Compound, Space group, System, Method, Result
silver zinc selenide AgZnSe2, P-4m2, -, r2SCAN, "polarization-dependent reflectance difference (633 nm) 12 points; mean imaginary relative permittivity ε″ due to interband transitions in the 800–2500 nm range 13.8; volume-normalized absorption cross-section of a small spherical particle in water, averaged over λ = 700–1350 nm 29.3 μm² per μm³; volume-normalized absorption cross-section of a small spherical particle in water, averaged over λ = 400–700 nm 8.5 μm² per μm³"
K7Ba5Cu7O12, Cm, -, HSE06, computed VBM–CBM gap 3.18 eV
ScC6As, P63mc, -, r2SCAN, optical dielectric constant 3.99; min. optical phonon freq. (Γ point) 57 cm^-1; highest optical phonon frequency for q → 0 including the nonanalytic term 2055 cm^-1; mean polar phonon frequency 292 cm^-1
B5CN4, R3m, -, r2SCAN, theoretical density 3.37 g/cm3; decomposition energy (negative if stable) 155 meV/atom; E_coh per atom 6.74 eV per atom; density of states at the Fermi level 0.05 per eV per atom
magnesium cadmium antimonide MgCdSb4, F222, temperature: 300, r2SCAN+rVV10, c-axis κ_lat at room temperature from first-principles Boltzmann transport (r²SCAN) 2.90 W/(m·K)
vanadium boride V3B2, P4/mbm, (221) face, r2SCAN, E_surf 3.87 J/m²
lead lutetium manganese telluride PbLuMn2Te8, P4mm, pH: 7, "a Pourbaix diagram (r2SCAN+rVV10, with tabulated energies of ions and oxides)", "ΔG_pbx (pH 7, 1.23 V) 3.72 eV per atom; atomic fraction lost to dissolution or gas evolution at pH 7 and 1.23 V (excluding O and H) 62 %; volume ratio of oxygen-containing solid products to the parent phase at pH 7 and 1.23 V 0.4"
ZnCo2O4, Fd-3m, temperature: 300, "Boltzmann equation in PET-MAD, on a structure that the potential relaxed and DFT didn't", "relative coherence contribution to the lattice thermal conductivity at room temperature (BTE, machine-learned potential) 1.44 %; τ_4ph⁻¹/τ_tot⁻¹ for heat-carrying phonons at room temperature (machine-learned potential, Boltzmann equation) 5.4 %; mean free path above which phonons carry half of the heat at room temperature (Boltzmann transport, machine-learned potential) 157.1 nm; lattice thermal conductivity along the a axis at room temperature from the Boltzmann transport equation with a machine learning interatomic potential 51.90 W/(m·K); κph,b (300 K, MLIP + BTE) 51.90 W/(m·K); c-axis phonon thermal conductivity κph at room temperature (Boltzmann transport equation, MLFF) 51.90 W/(m·K)"
potassium auride, P63/mmc, -, r2SCAN+rVV10, volume 32.6 Å³/atom
K2(NO3)(N3), P-421m, -, r2SCAN+rVV10, theoretical density 2.28 g/cm3; decomposition energy (negative if stable) 72 meV/atom; E_coh per atom 4.00 eV per atom
LiAg3In4Te8, P-4, -, r2SCAN, net magnetic moment μ 0.00 Bohr magnetons per atom
aluminum titanium niobium oxide AlTiNbO6, P42nm, -, HSE06, volume 10.2 Å³/atom
indium hafnium oxide In8Hf2O15, C2/c, "wavelength: 633, thickness: 10", r2SCAN, color coordinate a* -3; b* component in CIE L*a*b* color space -5; chroma 6; solar absorptivity of a planar surface 76 %; luminous transmittance in daylight (10 nm film) 91 %; bandwidth of hyperbolic dispersion 0.00 eV
hafnium zirconium nitride HfZr2N4, Imma, "carriers: electrons, per-atom: 0.1", r2SCAN, "superconducting critical temperature Tc with 0.1 added electrons per atom in r2SCAN 5.8 K; r2SCAN-based critical temperature for superconductivity in anisotropic theory under n-type doping of 0.1 electrons per atom 7.2 K; λ (r2SCAN, electron doping of 0.1 e/atom) 0.54; ω_log (r2SCAN, electron doping of 0.1 e/atom) 35.0 meV"
thorium tin nitride ThSnN, P4/nmm, -, r2SCAN+rVV10, shear modulus μ 34 GPa; Young's modulus (Y) 88 GPa
Ru4TlSb9Te3, R3, -, r2SCAN, bulk modulus 98 GPa